Simulation summary

1. InLuN2 [I41/amd]: DFT (PBEsol) volume 13 Å³ per atom
2. PbTe2Zn [P-4m2]: WC volume 37 Å³ per atom
3. Al3Bi4Ga2P [R3m]: DFT (PBEsol) volume 29 Å³ per atom
4. AlN2Sc [P-4m2], at 4 GPa: vdW-DF2 volume 13 Å³ per atom
5. Ti2Ni3Pd3 [C222]: PET-OMat-S (machine-learned potential) volume 14 Å³ per atom
6. rock salt calcium monoselenide [Fm-3m]: rVV10 volume 26 Å³ per atom
7. MgCdZn2Te2S2 [P2]: r2SCAN meta-GGA volume 26 Å³ per atom
8. wurtzite-derived Mg2N3P, +2% biaxial strain in the (100) plane: PET-OMat-S (machine-learned potential) volume 11 Å³ per atom; vs expt.: unstrained Mg2N3P (Cmc21): volume = 10.87 Å³/atom (diffraction)
9. KLu2NbO6 [R3]: MACE-MPA-0 (machine-learned potential) volume 14 Å³ per atom
10. Hf2ZnGa5 [Cmmm]: r2SCAN meta-GGA volume 17 Å³ per atom
11. BrHIK [P1]: MACE-MPA-0 (machine-learned potential) volume 41 Å³ per atom
12. O8P2SrTi [C2/m]: mBEEF volume 13 Å³ per atom; vs expt.: O8P2SrTi (C2/c): volume = 12.90 Å³/atom (293 K, diffraction)
13. HgMg2Se4Zn [R3m]: PET-MAD-S 1.6 (machine-learned potential) volume 26 Å³ per atom
14. gallium orthoniobate [F-43m]: HSE06 hybrid DFT volume 25 Å³ per atom; vs expt.: GaNbO4 (C2): volume = 12.59 Å³/atom (diffraction)
15. Au3Cu2 [C2/m]: r²SCAN+SOC volume 15 Å³ per atom
16. AgBiSr [P63mc]: vdW-DF-cx+U volume 28 Å³ per atom; vs expt.: AgBiSr (P63/mmc): volume = 29.10 Å³/atom (diffraction)
17. ScGa2AlN4 [Cmmm], +1% biaxial strain in the (010) plane: DFT (PBEsol) volume 10 Å³ per atom
18. GePt2SiTi2 [R3m], -2.25% uniaxial strain along [0001]: SevenNet-0 (machine-learned potential) volume 17 Å³ per atom
19. silver aluminum ditelluride [I-42d], +1.6% biaxial strain in the (110) plane: DFT (PBEsol) volume 30 Å³ per atom; vs expt.: unstrained AgAlTe2 (I-42d): volume = 29.31 Å³/atom (diffraction)
20. TiWCoCu [Pmmm], +2% uniaxial strain along [001]: MACE-MPA-0 (machine-learned potential) volume 13 Å³ per atom
21. AlGaP2 [Cm]: r2SCAN meta-GGA volume 20 Å³ per atom
22. NbTaV [Imma]: r²SCAN+D3(BJ)-ATM volume 17 Å³ per atom
23. BCuHgS4Zn [I-4]: DFT-LDA volume 17 Å³ per atom
24. indium orthoarsenate [Cmcm]: DFT (PBEsol) volume 13 Å³ per atom
25. Lu2SbZn [Amm2]: DFT-LDA volume 22 Å³ per atom
26. Ag2GeS3 [Cc], +1% biaxial strain in the (010) plane: PET-OMAD-S (machine-learned potential) volume 22 Å³ per atom; vs expt.: unstrained Ag2GeS3 (Cmc21): volume = 22.06 Å³/atom (diffraction)
27. Zn3CdTe4 [P-43m]: DFT (PBEsol) volume 29 Å³ per atom
28. yttrium oxytelluride [I4/mmm]: DFT (PBEsol) volume 19 Å³ per atom
29. Al3CuNi2 [Imma]: HSE06 hybrid DFT volume 14 Å³ per atom
30. AsPRb2Se6 [Imm2]: DFT (PBEsol) volume 30 Å³ per atom
31. TaNbMo3 [R3m]: OFR2 volume 16 Å³ per atom
32. chalcopyrite zinc silicon diphosphide [I-42d], -3% uniaxial strain along [110]: r²SCAN+D3(BJ)-ATM volume 18 Å³ per atom